* CsKNaAlH6 (F-43m): PET-OMat-S (machine-learned potential) aggregate shear-wave velocity VS 2.579 km/s, elastic Debye temperature θD 345.6 K
* VMnP (P4/nmm), (100)-oriented surface, 8.7 Å thick: revPBE (remark: doubtful: it includes the strain energy of another functional's geometry) surface energy σ 2.0 J m-2
* ordered Mg0.5Cd0.25Zn0.25O (Cm), (010)-oriented surface, 6.7 Å thick: PBE average nearest-neighbour interatomic distance 1.958 angstrom, film thickness (nucleus to nucleus) 5.388 angstrom, closest atom–atom distance 1.891 angstrom
* In2Ga3As5 (Cm), neutral As vacancy (site 2 of 5), 40-atom cell, from the pure elements: PBEsol defect formation energy 2.0 eV
* HfGeO4 (Cmmm), nitrogen on the oxygen site (NO) (next to 1 Ge and 2 Hf), 12.5% N-doped: PBEsol total spin moment per cell 1 μ_B, largest single-site spin moment (m_max) 0.736 μ_B
* Ag3Cu3Sn2 (Pmm2), Cd substituting for Ag (site 1 of 2), under -0.75% of biaxial strain in the (100) plane (on the ordered crystal's own axes), 16.7% Cd: PBEsol electronic density of states near the Fermi level (within about 0.4 eV) 0.249 states/eV per atom
* SrHfO3 (Cmcm), nitrogen on the oxygen site (NO) (site 3 of 3), 8.33% N-doped: r2SCAN (remark: doubtful) largest single-site spin moment (m_max) 0.540 μ_B
* Mg2SiO4 (Fd-3m), neutral missing silicon atom (VSi), 28 atoms per supercell: HSE06@PBE calculated widest DOS gap near the Fermi level EF 5.063 eV, calculated ε(lowest unoccupied) − ε(highest occupied) 5.063 eV; vs experiment: undoped Mg2SiO4 (forsterite, Pnma): optical gap 7.5 eV (single crystal, onset of absorption, possibly excitonic, band gap may be higher, optical transmission)
* HfGe2SiO8 (Pmmm): TPSS calculated VBM–CBM gap 1.7 eV
* PdTa2S4Se2, arsenic on the selenium site (AsSe) (10-fold site) in a sheet, 25% As-doped: r2SCAN electronic density of states near the Fermi level (within about 0.4 eV) 0.215 states/eV per atom
* zinc-blende SiGe (F-43m), Sb substituting for Ge, 1 in 16: PBEsol calculated widest DOS gap near the Fermi level EF 0.388 eV, calculated ε(lowest unoccupied) − ε(highest occupied) 0.000 eV; vs experiment: Si0.5Ge0.5 (alloy, amorphous): optical gap 1.43 eV (film, hydrogenated a-Si,Ge:H, about 50 at.% Ge, magnetron sputtered, Tauc plot)
* CuZr2 (C2/m), (110)-oriented surface, 12.0 Å thick: PET-OMat-S (machine-learned potential) surface energy σ 1.6 J m-2
* Al5GaN6 (P31m): r2SCAN conduction-band effective mass 0.30 mₑ
* SiSn (P-6m2), (0001) surface, 13.9 Å film, hydrogen-capped: SCAN electron affinity (EA) 4.0 eV
* 3R-NbSe2, freestanding sheet, 1 monolayer: PBE+D3(BJ) electron work function 5.5 eV; vs experiment: NbSe2 (P63/mmc): work function 5.9 eV
* WSiC2 (P6_3mc), (11-20)-oriented surface, 7.7 Å thick: PW91 electron work function 4.7 eV
* MoGeSi (Pmn2_1), (100)-oriented surface, 6.8 Å thick: PBE electron work function 4.6 eV
* Cd3SeTe2 (I-4m2), (100)-oriented surface, 6.7 Å thick: PBE+D3(BJ) E_vac − E_VBM 5.2 eV
* PdTeSe (P3m1), phosphorus on the selenium site (PSe), 1 of 9 replaced: PBE electronic density of states near the Fermi level (within about 0.4 eV) 0.431 states/eV per atom
* alpha-SnO, freestanding sheet, 4L: PBE+D3(BJ) electron affinity (EA) 3.9 eV; vs experiment: SnO (P4/nmm): electron affinity 3.8 eV (printed film about 4 nm thick, UPS)
* Hf2ZrS6 (P-3m1), neutral Hf vacancy, 36-atom cell: PBE+D3(BJ) mean radial shift ⟨Δr⟩ of the defect's first neighbours (negative if inward) -0.018 angstrom, max. displacement of host atoms 0.063 angstrom
* H-LaBO3 (P21/m), (010) surface, 10.3 Å film: PBE average nearest-neighbour interatomic distance 1.574 angstrom, film thickness (nucleus to nucleus) 9.676 angstrom, closest atom–atom distance 1.358 angstrom
* α-quartz SiO2 (P3221), (0001) surface, 12.7 Å film: LDA E_vac − E_VBM 8.4 eV; vs experiment: SiO2 (amorphous): ionisation energy 9.4 eV
* TiNbCo2 (P4/mmm): WC net magnetization 0.6 μB per atom